In experiments on WB2 (P63/mmc), the band gap is 0 eV (metallic, no gap). AlB2-type WB2 was studied in PBEsol, where its computed band gap equals 0.00 eV.